Q: What does r2SCAN+SOC give for the Ta2WRu(110) surface (space group P4/mmm) (9.0 Å film)?
A: The E_vac − EF is 4.74 eV.

Task: estimate the DFT (PBEsol) result for the tetragonal GeO2(001) surface (8.7 Å film) (remark: doubtful: it includes the strain energy of another functional's geometry).
Answer: specific surface energy 2.27 J m⁻²

Task: estimate the MEAM (force field) result for the TiAl(11-20) surface (space group P-6m2) (4.3 Å film).
Answer: specific surface energy 1.75 J m⁻²

Task: estimate the MS2 result for CrGaO3 (space group R3c).
Answer: calculated largest spacing between adjacent energy levels near the Fermi level 2.761 eV and calculated energy gap between occupied and unoccupied states 2.761 eV

Task: estimate the HSE06 hybrid DFT result for the chalcopyrite BeSiN2(110) surface (space group I-42d) (8.6 Å film).
Answer: ionization energy 7.11 eV

Task: estimate the HSE06@PBE result for the (11-20) surface of AlBN2 (space group P3m1) (4.3 Å film).
Answer: electron affinity (EA) 2.65 eV

In the lab, Ir (Fm-3m) shows a volume of 14.15 Å³/atom (diffraction).
Task: estimate the DFT (PBEsol) result for Ir.
Answer: volume per atom 14.0 Å³ per atom

In the lab, CaZn5 (P6/mmm) shows a = 5.39, c = 4.22 Å (D2d).
Task: estimate the DFT (PBEsol) result for CaZn5 (space group P6/mmm).
Answer: length of lattice vector a 5.299 Å, length of lattice vector c 4.148 Å, mass density 6.042 g/cc, mean NN distance 2.657 Å and average distance between Zn and its 6 nearest neighbours 2.592 Å

Q: What does BLYP give for the W2Mo(001) surface (space group I4/mmm) (18.9 Å film)?
A: The E_vac − EF is 3.23 eV.

Q: What does PBE+D3(BJ) give for a neutral tin monovacancy (next to 3 S and 3 Te) in Sn2S2SeTe (space group P3m1) (24-atom cell)?
A: The mean radial shift ⟨Δr⟩ of the defect's first neighbours (negative if inward) is -0.188 Å and the maximum host-atom displacement Δr_max is 0.869 Å.

Task: estimate the DFT (PBE) result for TiSb2 (space group I4/mcm).
Answer: density of electronic states g(E) within roughly 0.4 eV on either side of the Fermi level 0.403 states/eV per atom

Q: What does DFT (PBE) give for the B2 CoFe(110) surface (7.9 Å film)?
A: The E_vac − EF is 4.87 eV.

Q: What does DFT-LDA give for a neutral silicon monovacancy (next to 4 Si) in ordered Si0.875Ge0.125 (space group P-43m) (32-atom cell, Ge-rich) (remark: doubtful: it includes the strain energy of another functional's geometry)?
A: The defect formation enthalpy ΔHf is 3.73 eV.

Task: estimate the DFT (PBEsol) result for the Cd2ZnTe3(100) surface (space group Imm2) (4.5 Å film).
Answer: ionization energy 5.36 eV

Q: What does SCAN give for tungsten replacing titanium in Ti2HfCN2 (space group P-3m1) (1 in 8)?
A: The density of electronic states g(E) within roughly 0.4 eV on either side of the Fermi level is 0.297 states/eV per atom.

Q: What does MACE-MPA-0 (machine-learned potential) give for the YOCl(101) surface (space group P4/nmm) (6.6 Å film)?
A: The specific surface energy is 0.68 J m⁻².